First-principles data

Compound & Space group & System & Functional & Remark & Result & measured \\
\hline
monoclinic WO3 & P21/c & - & M05 & - & theoretical widest band gap in the vicinity of the Fermi level 4.267 eV; theoretical E$_{gap}$ (HOMO-LUMO) 4.267 eV & band gap = 2.8 eV (approximate) \\
In$_{3}$Al$_{3}$P$_{5}$Sb & Cm & - & TASK & - & theoretical widest band gap in the vicinity of the Fermi level 1.707 eV; theoretical E$_{gap}$ (HOMO-LUMO) 1.707 eV & - \\
stannite copper zinc germanium sulfide & I$\bar{4}$2m & Ti-on-Zn substitution (Ti$_{Zn}$), 1 out of 5 & HSE06 & - & theoretical widest band gap in the vicinity of the Fermi level 0.981 eV & undoped Cu2ZnGeS4 (stannite, I-42m): band gap = 2.25 eV (300 K, direct) \\
Cd$_{5}$B$_{3}$O$_{9}$Cl & Cm & neutral B vacancy (V$_{B}$) (site 2 of 2), calculated in a cell of 36 atoms & GW (G₀W₀@r2SCAN) & - & theoretical widest band gap in the vicinity of the Fermi level 3.017 eV; theoretical E$_{gap}$ (HOMO-LUMO) 3.017 eV & - \\
CsC & Pnma & - & PBEsol & - & theoretical widest band gap in the vicinity of the Fermi level 2.999 eV; theoretical E$_{gap}$ (HOMO-LUMO) 2.999 eV & - \\
Rb3PoH & R-3m & neutral H vacancy, 35-atom cell & LDA & doubtful: the moment doesn't fit the electron count, so bands are partly filled on this k-mesh & theoretical widest band gap in the vicinity of the Fermi level 1.361 eV; theoretical E$_{gap}$ (HOMO-LUMO) 0.000 eV & - \\
In2Ga2Se3Te & P3m1 & neutral Ga-on-In antisite (site 1 of 4), 48-atom cell & HSE06+D3(BJ) & - & theoretical widest band gap in the vicinity of the Fermi level 1.093 eV; theoretical E$_{gap}$ (HOMO-LUMO) 1.093 eV & - \\
InGa$_{2}$Al$_{4}$N$_{7}$ & R3m & neutral N vacancy (V$_{N}$) (site 4 of 7), calculated in a cell of 42 atoms & HSE06 & - & theoretical widest band gap in the vicinity of the Fermi level 1.263 eV; theoretical E$_{gap}$ (HOMO-LUMO) 0.398 eV; total spin magnetic moment of the cell 1 Bohr magnetons; maximum site-projected spin moment 0.070 Bohr magnetons & - \\
Rb2AgPS4 & P-1 & neutral Rb vacancy (7-fold site), 32-atom cell & HSE06 & - & theoretical widest band gap in the vicinity of the Fermi level 3.287 eV; theoretical E$_{gap}$ (HOMO-LUMO) 0.000 eV & undoped Rb2AgPS4 (P-1): band gap = 2.6 eV (298 K, diffuse reflectance) \\
quartz-type germanium dioxide & - & Te-on-Ge substitution (Te$_{Ge}$), 1 out of 9 & r²SCAN & - & theoretical widest band gap in the vicinity of the Fermi level 3.631 eV; theoretical E$_{gap}$ (HOMO-LUMO) 3.631 eV & undoped GeO2 (hexagonal, quartz type, P3121): band gap = 6.6 eV \\
zincblende beryllium sulfide & - & - & HISS & - & theoretical widest band gap in the vicinity of the Fermi level 4.556 eV; theoretical E$_{gap}$ (HOMO-LUMO) 4.556 eV & band gap = 5.5 eV \\
rocksalt gallium nitride & Fm$\bar{3}$m & Au-on-Ga substitution (Au$_{Ga}$), 1 out of 16 & MN12-SX & - & theoretical widest band gap in the vicinity of the Fermi level 1.228 eV; theoretical E$_{gap}$ (HOMO-LUMO) 1.228 eV & undoped GaN (hexagonal (C6v)): band gap = 3.5 eV (single crystal, direct) \\